Computed values

LAK gives Co2ZrSb2 (space group P-3m1) a density of states within about 0.2 eV of the Fermi energy of 0.665 states/eV per atom.

PBEsol gives AgCeCa2S4 (space group P2/m) a density of states within about 0.2 eV of the Fermi energy of 1.180 states/eV per atom, a spin polarization P close to the Fermi level of 94.02 % and a maximum site-projected spin moment of 0.832 μB.

r2SCAN gives a sheet of MgB12 (remark: doubtful) a density of states within about 0.2 eV of the Fermi energy of 0.459 states/eV per atom.

PBEsol gives Sn4Au2Cu (space group C2/m) a density of states within about 0.2 eV of the Fermi energy of 0.334 states/eV per atom.

HSE12s predicts that AlZn4Zr5 (space group P4/mmm) (remark: doubtful: it relaxed to a cell whose proportions differ from the given one's by over 8%) has a density of states within about 0.2 eV of the Fermi energy of 0.411 states/eV per atom.

r2SCAN predicts that GaNiPt2 (space group P4/mmm) has a density of states within about 0.2 eV of the Fermi energy of 0.467 states/eV per atom, a mean Fermi velocity ⟨vF⟩ of 3.671 10⁵ m/s, a spin polarization P close to the Fermi level of -49.91 %, a polycrystalline shear modulus in the Voigt-Reuss-Hill approximation of 92.21 GPa, a Hill-averaged Young's modulus of 243.3 GPa and an elastic stiffness coefficient c11 of 330.2 GPa.

HSE06 gives BiY4Sb3 (space group Cmmm) (at 2 GPa) a density of states within about 0.2 eV of the Fermi energy of 0.093 states/eV per atom.

r2SCAN gives Zn3CuPt4 (space group I4/mmm) (+1.5% biaxial strain in the (110) plane) a density of states within about 0.2 eV of the Fermi energy of 0.266 states/eV per atom, a strain energy of 6.281 meV atom⁻¹ and an average in-plane stress (tensile positive) of 4.668 GPa.

PBEsol predicts that VTiO4 (space group I-4m2) (+1.5% biaxial strain in the (001) plane, other dimensions held) has a density of states within about 0.2 eV of the Fermi energy of 0.545 states/eV per atom, a spin polarization P close to the Fermi level of 91.12 %, a maximum site-projected spin moment of 0.931 μB, a strain energy of 7.263 meV atom⁻¹ and an average in-plane stress (tensile positive) of 7.232 GPa.

HSE06 gives Sn2Ca3BaSb4 (space group C2) (at 2 GPa) a density of states within about 0.2 eV of the Fermi energy of 0.263 states/eV per atom.

revTPSS gives AuCu3 (space group Pmm2) a density of states within about 0.2 eV of the Fermi energy of 0.300 states/eV per atom and a mean Fermi velocity ⟨vF⟩ of 9.268 10⁵ m/s.

rVV10+SOC predicts that UNaO4 (space group R-3m) (+3.6% biaxial strain in the (0001) plane, other dimensions held) has a density of states within about 0.2 eV of the Fermi energy of 0.330 states/eV per atom, a strain energy of 31.33 meV atom⁻¹ and an average in-plane stress (tensile positive) of 9.294 GPa.

LDA predicts that In5Zn (space group Cmmm) has a density of states within about 0.2 eV of the Fermi energy of 0.450 states/eV per atom.

LDA (VWN) gives Al4Co3Pt (space group P4/mmm) a density of states within about 0.2 eV of the Fermi energy of 0.345 states/eV per atom.

r2SCAN+rVV10 predicts that NbInS3 (space group P21/m) has a density of states within about 0.2 eV of the Fermi energy of 0.204 states/eV per atom.

revTPSS predicts that Al4CuRu (space group C2/m) (+3% uniaxial strain along [100]) has a density of states within about 0.2 eV of the Fermi energy of 0.245 states/eV per atom.

Experimentally, Co4N (Pm-3m) has an ordered moment of 1.43 μB (film, for Co, 300 K, XMCD). WC predicts that gamma′-tetracobalt nitride (+2.25% biaxial strain in the (001) plane) has a density of states within about 0.2 eV of the Fermi energy of 1.340 states/eV per atom, a spin polarization P close to the Fermi level of -79.34 % and a maximum site-projected spin moment of 1.904 μB.

LDA gives Ta4Mo3Ir (space group Pmmm) (+2.4% biaxial strain in the (001) plane, other dimensions held) a density of states within about 0.2 eV of the Fermi energy of 0.592 states/eV per atom.

PBEsol gives Sn3GaIn2Ag2 (space group C222) (+2% biaxial strain in the (100) plane) (remark: doubtful) a density of states within about 0.2 eV of the Fermi energy of 0.342 states/eV per atom.

LDA gives Ta5WMn4 (space group P4/mmm) (at 3 GPa) a density of states within about 0.2 eV of the Fermi energy of 0.522 states/eV per atom.

r2SCAN-L gives Pb2NbS5Se (space group P3m1) a density of states within about 0.2 eV of the Fermi energy of 0.373 states/eV per atom.

PBEsol predicts that Pd2Co3Ge3 (space group P3m1) has a density of states within about 0.2 eV of the Fermi energy of 0.781 states/eV per atom, a spin polarization P close to the Fermi level of -12.07 %, a maximum site-projected spin moment of 1.215 μB, a MAE per atom (> 0 for easy axis) of 0.004 meV atom⁻¹, a magnetocrystalline anisotropy energy density (positive for an easy axis) of 0.051 MJ/m³ and a local orbital moment on the most magnetic species of 0.054 μB.

rVV10+SOC gives VZrHfTe6 (space group R3) a density of states within about 0.2 eV of the Fermi energy of 0.529 states/eV per atom, a maximum site-projected spin moment of 1.685 μB and a largest orbital moment magnitude on any atom of 0.011 μB.

Experimentally, FePt (P4/mmm) has an ordered moment of 2.8 μB (for Fe, by neutron diffraction, on a bulk sample). HSE06 gives fct iron platinum (at 2 GPa) a density of states within about 0.2 eV of the Fermi energy of 0.352 states/eV per atom, a spin polarization P close to the Fermi level of -42.79 % and a maximum site-projected spin moment of 3.362 μB.